First-principles data

HSE06 predicts that GaSSe2TeYZn [P1] has a calculated smallest direct gap of 2.129 eV.
N12-SX gives Mg2S4SeZn3 [R3m] a calculated smallest direct gap of 3.038 eV.
r²SCAN+D3(BJ) gives Ga3In3SSe5 [Cm] (under biaxial strain of +0.5% in the (001) plane) a calculated smallest direct gap of 1.146 eV.
HSE06 predicts that ordered Sn0.8Ge0.2Te [I4] has a calculated smallest direct gap of 0.737 eV.
HSE06+D3 predicts that orthorhombic Sb2Se3 (under biaxial strain of -2% in the (010) plane) has a calculated smallest direct gap of 1.369 eV and a mean in-plane stress, positive in tension of -0.860 GPa. Experiment gives unstrained Sb2Se3 (orthorhombic, Pnma) a smallest direct gap of 1.17 eV (298 K).
SOGGA11-X predicts that HfMgO3 [R3c] has a calculated smallest direct gap of 9.212 eV.
DSH predicts that Mg3O6Y2 [R3m] has a calculated smallest direct gap of 5.252 eV.
DD-r²SCANH+SOC predicts that BeCd2Te3 [P3m1] (-2.4% biaxial strain in the (0001) plane) has a calculated smallest direct gap of 1.778 eV.
RS-DDH predicts that SrCa3O4 [Pm-3m] (+2% biaxial strain in the (001) plane) has a calculated smallest direct gap of 5.892 eV.
PBEsol0 predicts that BiIZn [Cmcm] (remark: doubtful) has a calculated smallest direct gap of 1.086 eV.
HISS predicts that Cs3CuRb2Sb2 [R-3m] has a calculated smallest direct gap of 2.102 eV.
MGGAC predicts that PbZn3S2Se2 [Pm] (on the lattice of HgZn3S2Se2) has a calculated smallest direct gap of 2.251 eV.
DD-RSH-CAM gives AlB3N4 [P-43m] (P = 4 GPa) a calculated smallest direct gap of 5.844 eV.
DD-PBE0 predicts that ordered CaS0.5Se0.5 [R-3m] (+0.75% axial strain in the [0001] direction) has a calculated smallest direct gap of 4.206 eV.
LDA predicts that AgF6Na [R-3] has a calculated smallest direct gap of 1.535 eV.
DD-r²SCANH predicts that As2GeMg [Pna2_1] has a calculated smallest direct gap of 1.764 eV.
r²SCANh+SOC predicts that BaSe3 [Pc] (remark: doubtful: it relaxed to a cell whose proportions differ from the given one's by over 8%) has a calculated smallest direct gap of 1.481 eV. In experiments on BaSe3 (P-421m), the smallest direct gap is 1.7 eV (powder, optical absorption edge).
HSE06 predicts that Ba2Ca2OSb2 [I4/mmm] has a calculated smallest direct gap of 1.016 eV.
HSE06 predicts that CaH2Pd [R-3m] has a calculated smallest direct gap of 1.102 eV.
HISS+SOC gives HgP2 [P6_3/mmc] (remark: doubtful: it relaxed to a cell whose proportions differ from the given one's by over 8%) a calculated smallest direct gap of 0.761 eV.
r2SCAN predicts that Br4Cl2InRbSn [C2] has a calculated smallest direct gap of 2.804 eV.
DD-r²SCANH predicts that F2H3 [P1] (P = 6 GPa) has a calculated smallest direct gap of 14.85 eV.
GW (G₀W₀@HSE06) predicts that AgCu2PS4 [Pmn2_1] (+1.6% axial strain in the [010] direction) has a calculated smallest direct gap of 2.524 eV.
r2SCAN gives InAlBAs3 [Pmn21] a calculated smallest direct gap of 0.685 eV.
HSE06 predicts that Ba4BiBrTe2 [I4/mmm] has a calculated smallest direct gap of 1.119 eV.
rev-vdW-DF2 gives Li5O5Ta [C2/m] a calculated smallest direct gap of 3.961 eV.
HSE12 predicts that Cd3Hg2Se5 [R3m] has a calculated smallest direct gap of 0.959 eV.
HSE06 predicts that ordered CdS0.6Se0.4 [I-4m2] has a calculated smallest direct gap of 1.742 eV.
r²SCAN+D3(BJ)-ATM gives pyrochlore O7Sc2Si2 (under biaxial strain of -3% in the (111) plane) a calculated smallest direct gap of 4.443 eV.
TPSS predicts that CdZn3O4 [P-4m2] has a calculated smallest direct gap of 0.280 eV. In the lab, CdZn3O4 (alloy, P63mc) shows a band gap of 2.46 eV (film, near-band-edge luminescence).
WC predicts that BrClCuLi4N [Imm2] (under biaxial strain of +0.5% in the (010) plane) has a calculated smallest direct gap of 1.301 eV.
r2SCAN predicts that CdPbSTe [Pmm2] (remark: doubtful: the gap is so narrow that the bands may be crossed or inverted) has a calculated smallest direct gap of 0.584 eV.